First-principles data

AM05 predicts that Pt3In2Te2 (space group R-3m) has a calculated bandgap of 0.00 eV. DFT-PBEsol gives KBiF₄ (space group I4₁/amd, no. 141) a calculated bandgap of 4.58 eV. DFT-HSE06 gives KLiTe (space group P-6m2) a calculated bandgap of 2.86 eV. MS1 gives Al₂GaBAs₄ (space group Pmm2, no. 25) a calculated bandgap of 1.04 eV. DFT-HSE06 gives TiSi2-type RuAl₂ (-0.75% axial strain in the [010] direction) a calculated bandgap of 0.59 eV. In the lab, unstrained RuAl2 (Fddd) shows a band gap of 0.3 eV (polycrystal, 95% dense, Arrhenius fit of resistivity above 500 K). DD-RSH-CAM predicts that half-Heusler LiZnAs (space group F-43m) has a calculated bandgap of 1.61 eV. Measurements on it find a band gap of 1.51 eV. HSEsol+SOC gives La₂TaNb₃Ir₄ (space group C222, no. 21) a calculated bandgap of 0.00 eV. DFT-HSE06 gives Li₄SO₃H₄ (space group Pm, no. 6) a calculated bandgap of 5.17 eV. DFT-HSE06 predicts that Sr₂STe (space group R3m, no. 160) (in the Ba₂STe lattice) has a calculated bandgap of 2.37 eV. DFT-HSE06 predicts that SnSi₅As₈ (space group Pm, no. 6) has a calculated bandgap of 0.00 eV. DFT-HSE06 gives CaO₂ (space group Pna2₁, no. 33) ((001) biaxial strain, ε = -3%) a calculated bandgap of 5.85 eV. DD-r2SCANH predicts that MgCd₃Te₄ (space group P4̄3m, no. 215) has a calculated bandgap of 2.33 eV. DFT-r2SCAN predicts that InNbO4 (space group P2/c) has a calculated bandgap of 3.75 eV. r2SCAN+SOC gives TiN (space group P6₃/mmc, no. 194) a calculated bandgap of 0.00 eV. As measured, TiN (phase not stated) has a band gap of 0 eV (metallic, no gap). HSE12 predicts that Nb₃W (space group Pm3̄n, no. 223) has a calculated bandgap of 0.00 eV. mTASK predicts that Al₅P₂As₂Sb (space group Imm2, no. 44) has a calculated bandgap of 1.64 eV.